Simulation summary

Crystal  Space group  System  Theory  Result  expt.
HfSc2O5  Cmcm  -  DFT (r2SCAN)  static k value 12.9  -
orthorhombic lanthanum dititanate  Cmc2_1  -  HSE06, on the structure from r²SCAN  high-frequency dielectric constant (HSE06) 4.73  -
Ta3K2Cl9  P-1  no spin  DFT (r2SCAN)  E_f -1.75 eV per atom  -
Cd5HgO6  C2/m  -  DFT (r2SCAN)  magnetic moment 0.00 μB/atom  -
zinc-blende aluminum antimonide  -  -  Boltzmann equation in r²SCAN  fractional contribution of intermode tunnelling to κph at T = 300 K from the phonon Boltzmann equation in r2SCAN 0.41 %; lattice thermal conductivity anisotropy ratio κ_max/κ_min at 300 K (BTE, r2SCAN) 1.00; lattice thermal conductivity along the least conductive direction at 300 K (BTE, r2SCAN) 61.27 W/(m·K); mean ratio of phonon line width to phonon frequency at 300 K (DFT-BTE, r2SCAN) 0.17 %; isotropic average of the lattice thermal conductivity tensor at 300 K (Boltzmann transport, r2SCAN meta-GGA) 61.27 W/(m·K)  thermal conductivity 60 W/(m K) (sphalerite, 300 K)
stannite-type silver zinc tin sulfide  -  -  hybrid DFT (HSE06)  calculated direct gap Eg^dir 1.34 eV; calculated fundamental gap including spin–orbit effects 1.33 eV  -
ScAsS  P4/nmm  -  r²SCAN+rVV10  cell volume per atom 18.0 A^3/atom  -
trirutile-type lithium hexafluoromolybdate(IV)  P4_2/mnm  -  r²SCAN+U  cell volume per atom 11.1 A^3/atom  volume 11.21 Å³/atom (diffraction)